r2SCAN+rVV10 gives Cu7S4 (Pnma, orthorhombic) a shear modulus of 18 GPa and a Young's modulus of 51 GPa.
r2SCAN predicts that Heusler Co2MnSb (Fm-3m) has a shear modulus of 89 GPa and a Young's modulus of 231 GPa.
r2SCAN+rVV10 predicts that Ge3P4 (P-43m) has a shear modulus of 50 GPa and a Young's modulus of 119 GPa.
r2SCAN gives As2Te2Se (R-3m, rhombohedral) a shear modulus of 16 GPa and a Young's modulus of 40 GPa.
r2SCAN predicts that rock salt KI has a shear modulus of 7 GPa and a Young's modulus of 17 GPa. Experiment gives it a shear modulus of 6 GPa and a Young's modulus of 14 GPa.
r2SCAN gives YAl3Ge3 (R-3, rhombohedral) a shear modulus of 45 GPa and a Young's modulus of 109 GPa.
r2SCAN predicts that YFe2Si2 (I4/mmm, tetragonal) has a shear modulus of 73 GPa and a Young's modulus of 184 GPa.
r2SCAN predicts that V2Ni9Cu (P4/mmm, tetragonal) has a shear modulus of 101 GPa and a Young's modulus of 265 GPa.
r2SCAN gives Y2OsGa3 (Cm, monoclinic) a shear modulus of 45 GPa and a Young's modulus of 115 GPa.
r2SCAN predicts that BaInPb (Pnma, orthorhombic) has a shear modulus of 15.4 GPa and a Young's modulus of 40 GPa.
r2SCAN gives K2SrCdSb2 (Pmc21, orthorhombic) a shear modulus of 15 GPa and a Young's modulus of 38 GPa.
r2SCAN predicts that Ce3OsSi (Fmmm, orthorhombic) has a shear modulus of 30 GPa and a Young's modulus of 81 GPa.
r2SCAN+rVV10 gives ordered ZnSe0.8S0.2 (I-4, tetragonal) a shear modulus of 31 GPa and a Young's modulus of 81 GPa.
r2SCAN+rVV10 gives ordered In0.5Al0.5Bi (I-42d, tetragonal) a shear modulus of 21 GPa and a Young's modulus of 54 GPa.
r2SCAN gives NdCu2Al (P63/mmc, hexagonal) a shear modulus of 22 GPa and a Young's modulus of 59 GPa.
r2SCAN predicts that Mg2SiO4 (P-3m1, trigonal) has a shear modulus of 74 GPa and a Young's modulus of 186 GPa. Experiment gives Mg2SiO4 (Pnma) a Young's modulus of 198 GPa (296 K, from the bulk modulus and Poisson's ratio measured by Chung). Experiment gives Mg2SiO4 (gamma) a shear modulus of 119 GPa.
PBEsol predicts that FeCoSi (Pnma, orthorhombic) has a shear modulus of 116 GPa and a Young's modulus of 300 GPa.
r2SCAN predicts that Ba2Pb (Pnma) has a shear modulus of 11 GPa and a Young's modulus of 28 GPa.
r2SCAN predicts that CaNd2Ta2N6 (I4/mmm) has a shear modulus of 79 GPa and a Young's modulus of 202 GPa.
r2SCAN gives K2HgSnSe4 (I-42m, tetragonal) a shear modulus of 13 GPa and a Young's modulus of 33 GPa.
r2SCAN gives kesterite Ag2ZnGeS4 a shear modulus of 19 GPa and a Young's modulus of 51 GPa.
r2SCAN gives VTcGa (P4/mmm) a shear modulus of 64 GPa and a Young's modulus of 172 GPa.
r2SCAN predicts that stannite Cu2ZnSiS4 has a shear modulus of 39 GPa and a Young's modulus of 101 GPa.
r2SCAN gives Mn5Ga3 (Cmmm, orthorhombic) a shear modulus of 55 GPa and a Young's modulus of 135 GPa.